Simulation summary

* ScSbS3 (P21/m): Boltzmann equation in r²SCAN+rVV10 (remark: relaxed again to a c axis 8% shorter than its try's) off-diagonal share of the lattice thermal conductivity at 300 K from r2SCAN Boltzmann transport 3.68 %, anisotropy factor κ_lat(max)/κ_lat(min) at T = 300 K from the BTE with the r2SCAN meta-GGA 6.68, lowest directional κL at 300 K (r2SCAN, phonon BTE) 1.31 W/(m K), mean relative phonon linewidth at 300 K (BTE, r2SCAN) 1.68 %, average lattice thermal conductivity at 300 K from the Boltzmann transport equation with r2SCAN 5.21 W/(m K)
* olivine-type Cd2GeO4 (Pnma): Boltzmann equation in r²SCAN off-diagonal share of the lattice thermal conductivity at 300 K from r2SCAN Boltzmann transport 9.44 %, anisotropy factor κ_lat(max)/κ_lat(min) at T = 300 K from the BTE with the r2SCAN meta-GGA 1.97, r2SCAN phonon thermal conductivity κph in the direction of poorest heat conduction at 300 K 2.44 W/(m K), mean relative phonon linewidth at 300 K (BTE, r2SCAN) 3.29 %, average lattice thermal conductivity at 300 K from the Boltzmann transport equation with r2SCAN 3.79 W/(m K)
* TaGaSrO5 (C2/c, No. 15): Boltzmann equation in r²SCAN off-diagonal share of the lattice thermal conductivity at 300 K from r2SCAN Boltzmann transport 10.30 %, anisotropy factor κ_lat(max)/κ_lat(min) at T = 300 K from the BTE with the r2SCAN meta-GGA 1.77, lowest directional κL at 300 K (r2SCAN, phonon BTE) 3.13 W/(m K), mean relative phonon linewidth at 300 K (BTE, r2SCAN) 2.59 %, average κL (r2SCAN, 300 K) 4.16 W/(m K)
* AlTaO4 (Pbcn): Boltzmann equation in r²SCAN off-diagonal share of the lattice thermal conductivity at 300 K from r2SCAN Boltzmann transport 5.53 %, anisotropy factor κ_lat(max)/κ_lat(min) at T = 300 K from the BTE with the r2SCAN meta-GGA 2.04, r2SCAN phonon thermal conductivity κph in the direction of poorest heat conduction at 300 K 6.89 W/(m K), mean relative phonon linewidth at 300 K (BTE, r2SCAN) 1.23 %, average lattice thermal conductivity at 300 K from the Boltzmann transport equation with r2SCAN 11.20 W/(m K); vs experimental value: AlTaO4 (C2/m): thermal conductivity = 3.9 W/(m K) (polycrystal, 94.5% dense, 298 K, laser flash with DSC heat capacity)
* V2CaO6 (C2/m, No. 12): Boltzmann equation in r²SCAN off-diagonal share of the lattice thermal conductivity at 300 K from r2SCAN Boltzmann transport 10.81 %, lattice thermal conductivity anisotropy κ_max/κ_min at 300 K (r2SCAN) 3.68, r2SCAN phonon thermal conductivity κph in the direction of poorest heat conduction at 300 K 1.87 W/(m K), mean fractional phonon linewidth ⟨Γ/ω⟩ at T = 300 K from r²SCAN 3.8 %, average lattice thermal conductivity at 300 K from the Boltzmann transport equation with r2SCAN 4.06 W/(m K)
* VBa4N4 (P-1, No. 2): Boltzmann equation in r²SCAN+rVV10 off-diagonal share of the lattice thermal conductivity at 300 K from r2SCAN Boltzmann transport 17.55 %, anisotropy factor κ_lat(max)/κ_lat(min) at T = 300 K from the BTE with the r2SCAN meta-GGA 1.46, lowest directional κL at 300 K (r2SCAN, phonon BTE) 1.04 W/(m K), mean relative phonon linewidth at 300 K (BTE, r2SCAN) 3.06 %, average lattice thermal conductivity at 300 K from the Boltzmann transport equation with r2SCAN 1.29 W/(m K)
* BeSiP2 (I-42d, No. 122): Boltzmann equation in r²SCAN off-diagonal share of the lattice thermal conductivity at 300 K from r2SCAN Boltzmann transport 0.40 %, anisotropy factor κ_lat(max)/κ_lat(min) at T = 300 K from the BTE with the r2SCAN meta-GGA 1.06, lowest directional κL at 300 K (r2SCAN, phonon BTE) 124.00 W/(m K), mean fractional phonon linewidth ⟨Γ/ω⟩ at T = 300 K from r²SCAN 0.2 %, average lattice thermal conductivity at 300 K from the Boltzmann transport equation with r2SCAN 126.34 W/(m K)
* ZnPrSbO (P4/nmm, No. 129): Boltzmann equation in r²SCAN off-diagonal share of the lattice thermal conductivity at 300 K from r2SCAN Boltzmann transport 3.49 %, anisotropy factor κ_lat(max)/κ_lat(min) at T = 300 K from the BTE with the r2SCAN meta-GGA 2.37, lowest directional κL at 300 K (r2SCAN, phonon BTE) 1.87 W/(m K), mean relative phonon linewidth at 300 K (BTE, r2SCAN) 2.42 %, average lattice thermal conductivity at 300 K from the Boltzmann transport equation with r2SCAN 3.57 W/(m K), average lattice thermal conductivity at 300 K for a grain size of 20 nm (r2SCAN) 1.91 W/(m K)
* MnSr2S3 (Pnma, No. 62): Boltzmann equation in r²SCAN+rVV10 off-diagonal share of the lattice thermal conductivity at 300 K from r2SCAN Boltzmann transport 7.25 %, mean relative phonon linewidth at 300 K (BTE, r2SCAN) 1.59 %
* AlSiCN (P3m1, No. 156): Boltzmann equation in r²SCAN+rVV10 off-diagonal share of the lattice thermal conductivity at 300 K from r2SCAN Boltzmann transport 0.02 %, anisotropy factor κ_lat(max)/κ_lat(min) at T = 300 K from the BTE with the r2SCAN meta-GGA 1.45, lowest directional κL at 300 K (r2SCAN, phonon BTE) 237.84 W/(m K), mean relative phonon linewidth at 300 K (BTE, r2SCAN) 0.18 %, average κ_lat (r2SCAN+vdW, 300 K) 309.4 W/(m K)
* Bi2Te2Se (R-3m, No. 166): Boltzmann equation in r²SCAN+rVV10 (remark: relaxed again to a volume 8% larger than its try's) off-diagonal share of the lattice thermal conductivity at 300 K from r2SCAN Boltzmann transport 5.80 %, anisotropy factor κ_lat(max)/κ_lat(min) at T = 300 K from the BTE with the r2SCAN meta-GGA 3.29, lowest directional κL at 300 K (r2SCAN, phonon BTE) 0.74 W/(m K), mean relative phonon linewidth at 300 K (BTE, r2SCAN) 2.99 %, average κ_lat (r2SCAN+vdW, 300 K) 1.88 W/(m K); vs experimental value: thermal conductivity = 1.56 W/(m K) (conductivity 0.85e4 S/m)
* Zr2TiO6 (P42/mnm): Boltzmann equation in r²SCAN off-diagonal share of the lattice thermal conductivity at 300 K from r2SCAN Boltzmann transport 19.26 %, anisotropy factor κ_lat(max)/κ_lat(min) at T = 300 K from the BTE with the r2SCAN meta-GGA 1.16, lowest directional κL at 300 K (r2SCAN, phonon BTE) 4.41 W/(m K), mean relative phonon linewidth at 300 K (BTE, r2SCAN) 5.14 %, average lattice thermal conductivity at 300 K from the Boltzmann transport equation with r2SCAN 4.65 W/(m K), average lattice thermal conductivity at 300 K for a grain size of 20 nm (r2SCAN) 3.23 W/(m K)
* B3 BeSe: Boltzmann equation in r²SCAN off-diagonal share of the lattice thermal conductivity at 300 K from r2SCAN Boltzmann transport 0.34 %, anisotropy factor κ_lat(max)/κ_lat(min) at T = 300 K from the BTE with the r2SCAN meta-GGA 1.00, lowest directional κL at 300 K (r2SCAN, phonon BTE) 99.84 W/(m K), mean relative phonon linewidth at 300 K (BTE, r2SCAN) 0.20 %, average κL (r2SCAN, 300 K) 99.8 W/(m K)
* Sn2MgO3 (Cmcm, No. 63): Boltzmann equation in r²SCAN+rVV10 off-diagonal share of the lattice thermal conductivity at 300 K from r2SCAN Boltzmann transport 2.69 %, mean fractional phonon linewidth ⟨Γ/ω⟩ at T = 300 K from r²SCAN 2.4 %
* GaTe (R3m, No. 160): Boltzmann equation in r²SCAN+D4 off-diagonal share of the lattice thermal conductivity at 300 K from r2SCAN Boltzmann transport 0.16 %, average κ_lat (r2SCAN+vdW, 300 K) 12.7 W/(m K), mean relative phonon linewidth at 300 K (BTE, r2SCAN) 0.62 %, lowest directional κL at 300 K (r2SCAN, phonon BTE) 1.37 W/(m K), anisotropy factor κ_lat(max)/κ_lat(min) at T = 300 K from the BTE with the r2SCAN meta-GGA 13.41; vs experimental value: GaTe (C2/m): thermal conductivity = 8 W/(m K) (single crystal, 300 K, laser flash)
* Na2Te4O9 (P-1, No. 2): Boltzmann equation in r²SCAN off-diagonal share of the lattice thermal conductivity at 300 K from r2SCAN Boltzmann transport 33.15 %, anisotropy factor κ_lat(max)/κ_lat(min) at T = 300 K from the BTE with the r2SCAN meta-GGA 2.34, r2SCAN phonon thermal conductivity κph in the direction of poorest heat conduction at 300 K 0.81 W/(m K), mean relative phonon linewidth at 300 K (BTE, r2SCAN) 4.50 %, average lattice thermal conductivity at 300 K from the Boltzmann transport equation with r2SCAN 1.26 W/(m K)